Computed values

Formula & Space group & System & Theory & Calculated Eg (direct) [eV] & measured \\
\hline
SnBr2 & P-3m1 & sheet, 4 layers & MS2 & 2.317 & bulk SnBr2 (Pnma): band gap 3.5 eV (single crystal, 300 K, optical absorption) \\
Ga2PAs & - & (010) film, about 14 Å thick ({11-20} on the underlying hexagonal axes), with Sb for the outermost As & HISS & 1.572 & - \\
RbHgF2Br & P21/m & (0 1 0) facet, 7.3 Å film & DFT-HSE06 & 3.985 & - \\
In3GaTeSe3 & Pm & sheet, 1 layer & HSE06+D3(BJ) & 2.481 & - \\
BeHg3S4 & I-42m & - & DFT-HSE06 & 1.386 & - \\
InAl3P2As2 & Cm & (010) surface, 6.0 Å film & r2SCAN+D3(BJ) & 0.792 & - \\
MgZnTe2 & Pna21 & (0 1 0) facet, 13.3 Å film & HISS & 3.442 & - \\
K3In2Br5 & I4/mmm & (110) surface, 9.8 Å film & HSEsol & 2.880 & - \\